First-principles data

compound; symmetry; case; method; remark; net magnetic moment μ [μ_B/atom]; expt.
Co2NiIn2; R3m; -; r2SCAN; -; 0.7; -
B20 CrGe; P213; +1.5% uniaxial strain along [111], other dimensions held; rev-vdW-DF2; -; 0.4; -
chromium sulfide chloride; P3m1; pressurized to 2 GPa; HLE17; -; 1.0; -
MnAu4Mg3; I4/mmm; -; LDA; -; 0.5; -
Co-Pd compound Co2Pd7; P-31m; -; LDA; -; 0.7; -
MnGe2O5; P-1; same cell size and shape as HgGe2O5; PBEsol; -; 0.6; -
B2 CoFe; Pm-3m; -0.8% uniaxial strain along [001]; mTASK; -; 2.5; CoFe (Pm-3m): net moment 2.42 μB/atom (at room temperature, by vibrating sample magnetometry, on an annealed powder)
Co7Ni5; Pmm2; +2% uniaxial strain along [001]; HSE06; doubtful: the cell isn't fully relaxed; 1.6; -
Dy-Ir-Al compound DyIrAl2; Cmcm; -; PBEsol; not the ground state; 1.2; -
Cr4WC4N; R-3m; -; r2SCAN; -; 0.9; -
ZrCo2Ga Heusler alloy; -; under biaxial strain of -1% in the (001) plane; PBEsol+SOC; -; 0.2; -
TlAgMnSnCl6; R3; same cell size and shape as TlAgMnSnBr6; WC; -; 0.5; -
Mn3S2Te; P63mc; -; PBEsol; -; 2.4; -
LaMnSiN; P4/nmm; ferromagnetically ordered; r2SCAN; -; 0.5; -
Mn-Co-Pd-Ni compound MnCoPd2Ni2; P2/m; uniaxial strain ε = +0.75% along [010]; HSE06; -; 1.5; -
NpCuSbO; P4/nmm; under +1.8% shear between [110] and [001]; r2SCAN; -; 0.8; -